Simulation summary

Within PBE, GaSbAs2 (space group R3m) (with the lattice vectors of GaAlAs2) is found to have a softest optical mode frequency at q = 0 (negative if unstable) of 42.84 cm-1.

Within PBEsol, ordered Ga0.25Al0.75P (space group Cm) (with the lattice vectors of GaAl3As4) is found to have a softest optical mode frequency at q = 0 (negative if unstable) of 100.5 cm-1, an ε∞ (isotropic average) of 9.395 and a direction-averaged n(0) of 3.065.

SiO2 (space group I41/amd) (uniaxial strain ∥ [100]: -2.4%, transverse dimensions constant) was studied in BKS (force field), where its softest optical mode frequency at q = 0 (negative if unstable) equals 390.9 cm-1.

Within SevenNet-l3i5 (machine-learned potential), Al4P3As (space group Amm2) is found to have a softest optical mode frequency at q = 0 (negative if unstable) of 86.47 cm-1.

Pd2Pt2SeSTe2 (space group P3m1) was studied in PET-OMat-S (machine-learned potential), where its softest optical mode frequency at q = 0 (negative if unstable) equals -31.61 cm-1.

Within PBE, ordered In0.25Ga0.25Al0.5N (space group P-42m) (at 2.5 gigapascals) is found to have a softest optical mode frequency at q = 0 (negative if unstable) of 152.1 cm-1.

GeSi3 (space group Pmn21) (+3% biaxial strain in the (010) plane) was studied in SevenNet-l3i5 (machine-learned potential), where its softest optical mode frequency at q = 0 (negative if unstable) equals 110.0 cm-1.

brucite MgH2O2 (shear strain of +6.75% between the [0001] and [1-100] directions) was studied in LDA, where its softest optical mode frequency at q = 0 (negative if unstable) equals 180.8 cm-1.

W3Re (space group Immm) (+3% axial strain in the [001] direction) was studied in EAM (force field), where its softest optical mode frequency at q = 0 (negative if unstable) equals 105.6 cm-1.

ordered InSe0.75S0.25 (space group P3m1) was studied in MACE-MPA-0+D3(BJ) (machine-learned potential), where its softest optical mode frequency at q = 0 (negative if unstable) equals 19.62 cm-1.

Ag2TaSbO6 (space group R-3) was studied in PBE, where its softest optical mode frequency at q = 0 (negative if unstable) equals 71.40 cm-1, its ε∞ (isotropic average) equals 5.868 and its direction-averaged n(0) equals 2.422.

Within PET-MAD-S 1.6 (machine-learned potential), ordered Sc0.375Ga0.25Al0.375N (space group P3m1) is found to have a softest optical mode frequency at q = 0 (negative if unstable) of 51.38 cm-1.

Within SevenNet-l3i5 (machine-learned potential), ordered Mg0.25Hg0.75O (space group Pm) is found to have a softest optical mode frequency at q = 0 (negative if unstable) of 23.97 cm-1.

Experimentally, Si3N4 (P63/m) has an electronic permittivity of 4. beta-Si3N4 (space group P63/m) (started as P63/m) was studied in PBE, where its softest optical mode frequency at q = 0 (negative if unstable) equals 176.3 cm-1 and its ε∞ (isotropic average) equals 4.272.

Ag2HN (space group R3m) was studied in PBE+D3(BJ), where its softest optical mode frequency at q = 0 (negative if unstable) equals -391.4 cm-1.

Within PET-OMat-S (machine-learned potential), CaTiCo10 (space group P6/mmm) is found to have a softest optical mode frequency at q = 0 (negative if unstable) of 35.07 cm-1.